First-principles data

Formula, Space group, Case, Theory, Remark, Result, measured
C6F8O4, P-1, pressure: 4.5 GPa, rVV10, doubtful, unit-cell parameter b 4.795 Å, -
C22H18Cl2N2Pd, P-1, -, r2SCAN+D3(BJ), doubtful: two programs disagree under rVV10, unit-cell parameter b 7.045 Å, "a = 6.586, b = 7.314, c = 10.724 Å (single crystal, 200 K, single-crystal X-ray diffraction, on the paper's own axes)"
C3H9ISn, P21/m, -, r2SCAN+D3(BJ), doubtful, unit-cell parameter b 8.272 Å; unit cell dimension c 6.897 Å; longest center-to-vertex distance in the I coordination polyhedron 3.454 Å, -
C6H13ClN2, Cmc21, -, r2SCAN+D3(BJ), -, unit-cell parameter b 10.05 Å; unit cell dimension c 9.933 Å; calculated density 1.395 g/cm³; mean nearest-neighbor separation 1.144 Å; minimum first-shell coordination distance d_min of H 1.056 Å; longest center-to-vertex distance in the H coordination polyhedron 1.090 Å, "a = 7.263, b = 10.065, c = 10.079 Å (120 K, diffraction, on the paper's own axes)"
C12H9NOS2, P21/c, -, r2SCAN+D3(BJ), doubtful: two programs disagree under rVV10, unit-cell parameter b 7.191 Å, -
AgC5N6H3, P21/c, +2.4% uniaxial strain parallel to [001], r2SCAN, -, unit-cell parameter b 12.40 Å; unit cell dimension c 14.85 Å; calculated density 2.606 g/cm³; mean nearest-neighbor separation 1.292 Å; minimum first-shell coordination distance d_min of H 1.083 Å; longest center-to-vertex distance in the H coordination polyhedron 1.086 Å, "AgC5N6H3 (P21/c): a = 3.546, b = 12.373, c = 14.679 Å (single crystal, single-crystal X-ray diffraction, on the paper's own axes)"
CO2, Pnma, started as Pnma, HSE06+D3, -, unit-cell parameter b 5.291 Å; unit cell dimension c 3.783 Å; calculated density 1.590 g/cm³; mean nearest-neighbor separation 1.162 Å; shortest distance between carbon and a neighbouring atom 1.162 Å, "CO2 (solid, Pa-3): density 1.563 g/cm³ (dry ice)"
HgCl2 (mercuric chloride), Pnma, -, HSE06+D3, doubtful: two programs disagree under rev-vdW-DF2, unit-cell parameter b 6.171 Å, "a = 12.735, b = 5.963, c = 4.325 Å (diffraction, on the paper's own axes)"